Computed values

GW (G₀W₀@PBEsol) gives HfSc2CaO6 (space group R-3) a calculated energy gap of 6.67 eV.

r²SCAN-L predicts that ZnCdMgTe3 (space group R3m) has an orientationally averaged effective hole mass (harmonic average) of 0.325 m₀.

HISS predicts that ZnCuPdLa (space group R3m) (biaxially strained by -3.6% in the (11-20) plane) has a calculated energy gap of 0.00 eV.

OFR2 predicts that AuCuIn4 (space group P4/mmm) (+1% biaxial strain in the (110) plane) has an electronic density of states near the Fermi level (within about 0.2 eV) of 0.338 states/eV per atom, a strain energy of 1.016 meV atom⁻¹ and a mean in-plane stress (negative in compression) of 1.015 GPa.

r²SCAN+SOC predicts that ordered K0.2Na0.8F (space group R-3m) has an E_f of -2.92 eV per atom.

PBEsol predicts that PtCa2O4 (space group Cmmm) has a bulk modulus B of 105 GPa.

HSE06 predicts that LaGeN2F (space group Cmcm) (-0.8% uniaxial deformation along [100]) has a longest F bond length in the first coordination shell of 3.175 Å and an average transverse strain of 0.143 %.

HSE06 predicts that Ga3Fe2Ti3 (space group P-62m) has a volume of 14.2 Å³/atom.

HSE12s gives CuPtMg2 (space group I4/mmm) (at the lattice parameters of Mg2PtPd) an electronic density of states near the Fermi level (within about 0.2 eV) of 0.276 states/eV per atom and an average electron speed at the Fermi level of 11.67 10⁵ m/s.

LDA predicts that PbO (space group Fm-3m) has a volume of 16.8 Å³/atom. Experimentally, PbO (P4/nmm) has a volume of 19.63 Å³/atom (78 K, diffraction).

r2SCAN gives NaCO3 (space group R-3c) a lowest optical phonon frequency at Γ (imaginary shown as negative) of 106.4 cm^-1.

r2SCAN predicts that AuRb2Br (space group R3m) has a volume of 41.8 Å³/atom.

r2SCAN predicts that ordered Ge0.75Si0.25 (space group P3m1) (biaxially strained by +1% in the (0001) plane) has a volume of 22.4 Å³/atom.

r2SCAN gives V3Te (space group Pm-3m) a volume of 15.0 Å³/atom.

sX-LDA gives ZnHg2Be3S6 (space group P3m1) (biaxially strained by -2.4% in the (0001) plane) a calculated energy gap of 0.61 eV.

RS-DDH gives greenockite (CdS) (+2% uniaxial deformation along [11-20]) a calculated smallest valence-to-conduction band gap at the same k-point of 2.235 eV. In experiments on unstrained CdS (greenockite, P63mc), the band gap is 2.4 eV.

r2SCAN gives SrAu2PdGe (space group Imm2) an electron-phonon resistivity at 300 K of 32.0 μΩ-cm.

r2SCAN predicts that AlCuPd2 (space group Cmmm) has a lattice constant a of 5.649 Å, a b lattice parameter of 6.700 Å, a lattice parameter c of 2.880 Å, a density of 9.244 g cm⁻³ and a nearest-neighbor distance averaged over all atoms of 2.622 Å.

PET-OMat-S (machine-learned potential) predicts that InPdAu2 (space group I4/mmm) (remark: without LO-TO splitting) has an ω_max(Γ) of 137 cm^-1.

MS0 gives PdBaGe3 (space group I4mm) (-3% uniaxial deformation along [110]) a volume of 21.2 Å³/atom.

PBEsol+D3(BJ) predicts that LaRbSSe (space group R3m) has a volume of 30.1 Å³/atom.

PET-MAD-S 1.6 (machine-learned potential) predicts that TiAs (space group P63/mmc) (at p = 7.5 GPa) has a volume of 16.3 Å³/atom.

TM predicts that GaTaSc (space group P4/nmm) (remark: doubtful) has an electronic density of states near the Fermi level (within about 0.2 eV) of 0.576 states/eV per atom.

optB88-vdW gives Sn2Si3 (space group R3m) a calculated energy gap of 0.00 eV.